DFT results

| Crystal | Space group | Case | measured | Theory | Result |
|---|---|---|---|---|---|
| AgZn2AlSe4 | I-42m | - | - | r2SCAN meta-GGA | enthalpy of formation -0.79 eV/atom |
| ZnGaSbTe | R3m | temperature: 300 | - | Boltzmann equation in PET-MAD, on a structure that the potential relaxed and DFT didn't | Tr(κL)/3 at 300 K (BTE, ML interatomic potential) 18.55 W/(m·K); lattice thermal conductivity along the most conductive direction at 300 K from the Boltzmann transport equation with a machine-learned potential 18.94 W/(m·K); MLIP-BTE phonon thermal conductivity at 300 K, minimised over all directions 18.35 W/(m·K); ratio of maximum to minimum directional lattice thermal conductivity at 300 K from the Boltzmann transport equation with a machine learning interatomic potential 1.03; directionally averaged lattice thermal conductivity κL of the isotopically pure crystal at 300 K from the phonon BTE with an ML potential 19.10 W/(m·K); average fractional linewidth Γ/ω at T = 300 K from the phonon BTE with an ML potential 0.68 % |
| magnesium scandium sulfide MgScS₂ | R3̄m | - | - | r2SCAN meta-GGA | calculated VBM–CBM gap 0.00 eV |
| scandium hafnium beryllium germanide ScHf₃Be₄Ge₄ | P3̄m1 | (112̄8) surface | - | GGA-PBEsol | E_surf 1.97 J m-2 |
| ordered FeGa₀.₂₅Al₀.₇₅ (001) surface | Pmmm | - | - | r2SCAN meta-GGA | E_surf 1.71 J m-2 |
| lutetium copper telluride LuCuTe₂ | P3m1 | temperature: 300 | - | Boltzmann equation in r2SCAN | Tr(κL)/3 at 300 K from DFT (r2SCAN) and the Boltzmann transport equation 3.17 W/(m·K); minimum over directions of the lattice thermal conductivity κl at 300 K from r2SCAN Boltzmann transport 2.79 W/(m·K); lattice thermal conductivity anisotropy ratio κ_max/κ_min at 300 K (BTE, r2SCAN) 1.20; r2SCAN BTE mode-averaged phonon linewidth normalized by frequency at 300 K 2.67 %; fraction of the phonon thermal conductivity carried by interband tunneling at 300 K (r2SCAN BTE) 2.50 % |
| Ti₃Ta₄W₁₂Ru₄Os₄Sn₃ | Amm2 | - | - | r2SCAN, with independent particles | optical constant k of the film at 248 nm 2.87; film RI at 248 nm 2.84 |
| SrCaB₁₂O₈N₈ | C2 | temperature: 300 | - | r2SCAN meta-GGA | c-axis κ_lat at 300 K from first-principles Boltzmann transport (r²SCAN) 2.43 W/(m·K) |
| LiHgAsS₄ | I4̄ | - | - | r2SCAN+rVV10 | calculated density 4.40 g cm⁻³; energy relative to competing phases 54 meV atom⁻¹; E_coh 2.96 eV/atom |
| Ni2RhIr2 | C2/m | - | - | r2SCAN meta-GGA | principal plasma energy ratio ħω_p,mid/ħω_p,max 0.96; solar absorptance αs (flat surface) 23 %; visible light transmission (VLT) at 10 nm film thickness 10 %; plasmonic figure of merit −ε′/ε″ at 633 nm 0.68; optical reflectivity at a wavelength of 633 nm 76 %; reflectance difference between polarizations at 633 nm 0 points |
| BP | P6₃mc | - | BP (zinc blende, F-43m): highest zone-centre phonon = 794 cm⁻¹ (300 K, Raman scattering) | r2SCAN, harmonic | lowest Γ-point optical phonon frequency (r2SCAN, negative if imaginary) 175 1/cm; frequency of the top phonon branch at Γ at the r2SCAN level, ignoring LO-TO splitting 816 1/cm; minimum r2SCAN phonon frequency at cell-doubling zone-boundary points (negative if imaginary) 106 1/cm; largest imaginary phonon frequency (r2SCAN, given as negative, 0 if none) 0 1/cm; maximum phonon wavenumber at the r2SCAN level 821 1/cm; avg. phonon freq. (DFT, r2SCAN) 551 1/cm |
| InBi | I41md | - | - | r2SCAN meta-GGA | total magnetic moment per atom 0.00 μ_B/atom |
| Ho₈Bi₃O₈Te | P3̄m1 | - | - | r2SCAN meta-GGA | volume 18.9 Å³/atom |
| AgGe₂Br₅ | C2/m | - | - | r2SCAN+rVV10 | enthalpy of formation -0.51 eV/atom |
| molybdenum oxide MoO₃ | R3c | gap: G0W0 | - | the Bethe-Salpeter equation (on r2SCAN's bands) | Eb^BSE (lowest singlet exciton) 0.711 eV; splitting between the lowest singlet and the lowest bright exciton 108 meV; energy difference ΔE between the first non-dark singlet state and the lowest singlet state 66 meV; total oscillator strength of the lowest bright exciton 0.15 per nm³; oscillator strength of the first bright exciton along its strongest polarization direction 0.2 per nm³; singlet–triplet exchange splitting of the lowest exciton 480.1 meV |
| Ti₄Ge₂N₇ | R3m | - | - | r2SCAN meta-GGA | total magnetic moment per atom 0.00 μ_B/atom |
| HfNiSn half-Heusler | - | - | shear modulus = 65.9 GPa (half-Heusler, isotropic polycrystal, printed as c44, RUS), Young's modulus = 161.1 GPa (half-Heusler, polycrystal, hot-pressed, RUS) | r2SCAN meta-GGA | G-modulus 86 GPa; E-modulus 215 GPa |
| chalcopyrite ZnGeSb2 | I-42d | (101) surface | - | r2SCAN meta-GGA | E_surf 0.62 J m-2 |
| hexagonal Gd₂O₃ | P3̄m1 | - | Gd2O3 (Ia-3): density = 7.6 g/cm³ (X-ray density) | r2SCAN meta-GGA | calculated density 8.48 g cm⁻³; energy relative to competing phases 30 meV atom⁻¹; E_coh 7.00 eV/atom |
| potassium telluride K₂Te | P4₂/mnm | - | K2Te (Fm-3m): volume = 45.15 Å³/atom (diffraction) | r2SCAN meta-GGA | volume 55.1 Å³/atom |
| Sc₆Mg₂Zn intermetallic | I4/mmm | (109) surface | - | DFT-LDA | vacuum work function 3.86 eV |
| silver copper tantalum telluride AgCu₂TaTe₄ | P4̄2m | (100) surface | - | r2SCAN+rVV10 | E_surf 0.51 J m-2 |
| Y₂O₂S | Immm | - | Y2O2S (P-3m1): band gap = 4.7 eV | HSE06 hybrid DFT | calculated VBM–CBM gap 4.13 eV |
| magnesium manganese titanium oxide MgMnTi₃O₈ | R3m | - | - | r2SCAN+U | calculated VBM–CBM gap 2.16 eV |
| NaSrCdAlS₄ | Pc | - | - | DD-r2SCANH with spin-orbit coupling | Eg^dir − Eg (DD-r2SCANH) 0.09 eV |
| Ta3W4B2 | Cmmm | (131) surface | - | r2SCAN meta-GGA | E_surf 3.54 J m-2 |
| sulvanite-type Cu₃VTe₄ | - | temperature: 300 | - | derived from AMSET without the carriers' screening of phonons (r2SCAN's bands fitted to HSE06's, with spin-orbit coupling), and from the phonons' Boltzmann equation (r2SCAN+rVV10) | peak n-type ZT at 300 K with the calculated lattice thermal conductivity 0.14 |
| Cr4Ga | R-3m | temperature: 300, mass of: Ga, mass: 27.0 | - | Boltzmann equation in r2SCAN, with Ga's mass set to 27 | mean phonon Γ/ω at 300 K (r2SCAN BTE, atomic mass of one species altered) 0.20 %; share of κ_lat due to interband phonon tunnelling at 300 K (r2SCAN, Boltzmann equation, mass substitution on one element) 0.00 %; four-phonon contribution to the total scattering rate of heat-carrying phonons at 300 K with one element's mass modified (BTE, r2SCAN) 6.0 %; mean free path above which phonons carry half of the heat at 300 K (Boltzmann transport equation, r²SCAN, altered mass for one element) 46.4 nm |
| mercury oxide Hg₃O | P3₁21 | - | - | r2SCAN+D4 | total magnetic moment per atom 0.00 μ_B/atom |
| ZrNbTe | P4/nmm | spin-orbit: if heavy | - | Eliashberg theory (on r2SCAN's linear response, with PBEsol's spin-orbit correction) | Tc (isotropic Migdal–Eliashberg) 6.9 K; Tc (anisotropic Eliashberg, r2SCAN, any SOC correction included) 8.5 K; electron-phonon coupling strength 0.91; logarithmic average phonon frequency ω_log in r2SCAN, including any spin-orbit correction 12.4 meV; Sommerfeld constant from r2SCAN with any spin-orbit coupling correction included 10.96 mJ/(mol K²); London magnetic penetration depth of the defect-free crystal (r2SCAN plus any SOC correction) 101 nm |
| B₃O₂F₅ | P2₁ | - | - | HSE06 hybrid DFT | calculated VBM–CBM gap 10.85 eV |
| InSe2 | C2/m | (001) surface | - | r2SCAN+rVV10 | E_surf 0.14 J m-2 |